crystal, space group, system, method, remark, result, measured
Al4 C6 Hf2 Zr1, R-3m, "Al-site Ga (site 1 of 2), substitution level 1/16", r2SCAN+SOC, -, average DOS within approximately ±0.4 eV of the Fermi level 0.118 states/eV per atom, -
Ge6 Hf5 Mo5, P321, "neutral Mo monovacancy (13-fold site), cell size N_atoms = 32", DFT (PBEsol), -, average DOS within approximately ±0.4 eV of the Fermi level 0.640 states/eV per atom, -
SrCu3O4, Cmmm, "Ag substituting for Cu (site 1 of 2), 1 in 12", DFT (PBEsol), -, average DOS within approximately ±0.4 eV of the Fermi level 0.340 states/eV per atom; spin polarisation of the electronic states near the Fermi level 0.84 %; maximum site-projected spin moment 0.062 μB, -
Au5 Sb3, Pmm2, "Sb-site Pb (site 1 of 3), substitution level 1/12", vdW-DF3-opt2, doubtful, average DOS within approximately ±0.4 eV of the Fermi level 0.370 states/eV per atom, -
Al1 Cu4, C2/m, -, vdW-DF, -, average DOS within approximately ±0.4 eV of the Fermi level 0.302 states/eV per atom, -
Hf1 Ni2 Rh1, P4/mmm, "neutral Hf monovacancy, cell size N_atoms = 32", DFT (r2SCAN), -, average DOS within approximately ±0.4 eV of the Fermi level 0.731 states/eV per atom; spin polarisation of the electronic states near the Fermi level -41.16 %; total spin magnetic moment of the cell 7.906 μB; maximum site-projected spin moment 0.550 μB, -
NbMo3Se6Te2, P3m1, -, rVV10, -, average DOS within approximately ±0.4 eV of the Fermi level 0.284 states/eV per atom, -
Bi3 La4 Mg4 O2 Sb1, Amm2, -, hybrid DFT (HSE06), -, average DOS within approximately ±0.4 eV of the Fermi level 0.370 states/eV per atom; formation energy referenced to the I4/mmm phases of Mg2La2Sb2O and Mg2La2Bi2O 1.064 meV per atom, -
Hf1 Pd1 Zn4, P6/mmm, "Zn-site Li, substitution level 1/24", hybrid DFT (HSE06), -, average DOS within approximately ±0.4 eV of the Fermi level 0.248 states/eV per atom, -
Al16 Ir7 Ti6, Fm-3m, "Ir-site In (site 2 of 2), substitution level 1/7", OFR2, -, average DOS within approximately ±0.4 eV of the Fermi level 0.345 states/eV per atom, -
Ca3 Cu1 Pt3, Cmcm, "neutral Ca monovacancy (14-fold site), cell size N_atoms = 42", hybrid DFT (HSE06), -, average DOS within approximately ±0.4 eV of the Fermi level 0.317 states/eV per atom, -
Nb1 Pd2, Immm, "Nb-site vanadium, substitution level 1/9", r2SCAN+rVV10, -, average DOS within approximately ±0.4 eV of the Fermi level 0.629 states/eV per atom, -
La1 P4 Sc1 Y2, P2/m, -, hybrid DFT (HSE06), -, average DOS within approximately ±0.4 eV of the Fermi level 0.060 states/eV per atom, -
Al4 Ca2 Ge1 Pd3, P-4m2, -, GAM, -, average DOS within approximately ±0.4 eV of the Fermi level 0.447 states/eV per atom, -
Co5 Pd1 Pt2, I4/mmm, "Co-site Fe (next to 6 Co, 2 Pd and 4 Pt), substitution level 1/20", DFT (PBEsol), -, average DOS within approximately ±0.4 eV of the Fermi level 1.141 states/eV per atom; spin polarisation of the electronic states near the Fermi level -59.45 %; total spin magnetic moment of the cell 41.35 μB; maximum site-projected spin moment 2.891 μB, -
RbCoCl3, P63/mmc, -, DFT (PBEsol), -, average DOS within approximately ±0.4 eV of the Fermi level 0.681 states/eV per atom; spin polarisation of the electronic states near the Fermi level -77.46 %; maximum site-projected spin moment 2.456 μB, "ordered moment 3.19 μB (for Co, give or take 0.14, the moment's component along c, at 1.5 K, by neutron diffraction, on a powder)"
Ni9AlGe2, P4/mmm, "neutral Al-on-Ge antisite, 48-atom cell", DFT (r2SCAN), -, average DOS within approximately ±0.4 eV of the Fermi level 0.596 states/eV per atom; spin polarisation of the electronic states near the Fermi level -36.73 %; maximum site-projected spin moment 0.347 μB, -
Hf3 Mg1 N1, Cmcm, "N-site As, As doping level: 16.7%", DFT (LDA), -, average DOS within approximately ±0.4 eV of the Fermi level 0.588 states/eV per atom, -
Mn2RhGa, F-43m, "neutral Rh vacancy, 32-atom cell", N12, not the ground state; doubtful, average DOS within approximately ±0.4 eV of the Fermi level 0.761 states/eV per atom; spin polarisation of the electronic states near the Fermi level 36.25 %; total spin magnetic moment of the cell 18.99 μB; maximum site-projected spin moment 3.359 μB, -
Ga5 Sr2 Zn3, P-4m2, "neutral Sr monovacancy, cell size N_atoms = 30", DFT (PBEsol), -, average DOS within approximately ±0.4 eV of the Fermi level 0.366 states/eV per atom, -
Pd7Au6Sn3, P4/mmm, "neutral Sn-on-Au antisite (site 3 of 3), 32-atom cell", MGGAC, -, average DOS within approximately ±0.4 eV of the Fermi level 0.331 states/eV per atom, -
Se6 Sn5, C2/m, "Sn-site In (site 3 of 3), In doping level: 20%", rev-vdW-DF2, -, average DOS within approximately ±0.4 eV of the Fermi level 0.380 states/eV per atom, -
Mo1 S4 Zr1, P-3m1, "neutral S self-interstitial, cell size N_atoms = 48", HSEsol, "doubtful: the cells may differ in a second way, such as a distortion that only some of them made, so their differences needn't come from the stated change", average DOS within approximately ±0.4 eV of the Fermi level 0.198 states/eV per atom, -
K8 Na3 Tl13, R-3m, "K-site Sr (12-fold site), substitution level 1/8", DFT (r2SCAN), -, average DOS within approximately ±0.4 eV of the Fermi level 0.237 states/eV per atom, -
As1 N2 U2, P-3m1, "As-site Si, Si doping level: 16.7%", AM05, -, average DOS within approximately ±0.4 eV of the Fermi level 1.700 states/eV per atom; spin polarisation of the electronic states near the Fermi level 49.58 %; total spin magnetic moment of the cell 14.22 μB; maximum site-projected spin moment 1.229 μB, -
As1 Sc4 Te4, C2/m, -, hybrid DFT (HSE06), -, average DOS within approximately ±0.4 eV of the Fermi level 0.282 states/eV per atom, -
Au1 Cu1 In1 Sn3, P3m1, "Sn-site As (site 4 of 6), substitution level 1/18", r2SCAN+SOC, -, average DOS within approximately ±0.4 eV of the Fermi level 0.380 states/eV per atom, -
Cu4 Ge4 Sc3, Immm, "Cu-site Li, Li doping level: 25%", OFR2, -, average DOS within approximately ±0.4 eV of the Fermi level 0.257 states/eV per atom, -
Ag12 Au1 In2 Sn1, P4mm, "neutral Ag monovacancy (site 8 of 8), cell size N_atoms = 32", vdW-DF, -, average DOS within approximately ±0.4 eV of the Fermi level 0.309 states/eV per atom, -
PtPd9Zn2, P4/mmm, "neutral Pt vacancy, 48-atom cell", hybrid DFT (HSE06), -, average DOS within approximately ±0.4 eV of the Fermi level 0.750 states/eV per atom, -
Ca2 N1 Sr1 Zn1, Pmmm, "N-site O, substitution level 1/6", DFT (r2SCAN), -, average DOS within approximately ±0.4 eV of the Fermi level 0.630 states/eV per atom, -
C3 Hf8 N4, C2/m, -, rev-vdW-DF2, -, average DOS within approximately ±0.4 eV of the Fermi level 0.242 states/eV per atom, -